First-principles data

monoclinic Ba2N2Br (C2/c), uniaxial strain ε = -0.8% along [100] by DFT-HSE06 → V/N 25.1 Å^3/atom
tetragonal RbCs2TeH (P4/mmm) by DFT-PBEsol → V/N 37.3 Å^3/atom
monoclinic Zn3BiClI2 (Pm) by LDA+SOC → V/N 30.5 Å^3/atom
tetragonal Ta2AuZn (P4/mmm) by DFT-HSE06 → V/N 16.6 Å^3/atom
rhombohedral PbLa2SnO6 (R3) by DFT-HSE06 → V/N 16.3 Å^3/atom
tetragonal MgHg4STe4 (I-4m2) by DFT-PBEsol → V/N 32.3 Å^3/atom
triclinic tin dioxide (P1) by DFT-HSE06 → V/N 27.8 Å^3/atom; vs experiment: SnO2 (P42/mnm): volume = 11.97 Å³/atom (diffraction)
orthorhombic Au4CuSn3 (Pmm2) by PET-MAD-S 1.6 (machine-learned potential) → V/N 21.5 Å^3/atom
tetragonal DyIrSi3 (I4mm) by MACE-MPA-0 (machine-learned potential) → V/N 17.3 Å^3/atom
tetragonal zinc diarsenide (I4122) by DFT-PBEsol → V/N 20.8 Å^3/atom; vs experiment: ZnAs2 (P21/c): volume = 23.29 Å³/atom (diffraction)
tetragonal Ru2PtGa4 (I4/mmm) by DFT-PBEsol → V/N 15.1 Å^3/atom
Cs3K2AgSb2 (R-3m) by PET-MAD-S 1.6+D3(BJ) (machine-learned potential) → V/N 40.1 Å^3/atom
monoclinic Al3BN2As2 (Cm) by DFT-PBEsol → V/N 13.9 Å^3/atom
orthorhombic RuWO5 (Amm2) by DFT-PBEsol → V/N 12.8 Å^3/atom
tetragonal Tl2MnSnSe4 (I-42m) by CAM-B3LYP → V/N 30.0 Å^3/atom
orthorhombic TaWCo4 (Cmmm) by PET-OMat-S (machine-learned potential) → V/N 12.8 Å^3/atom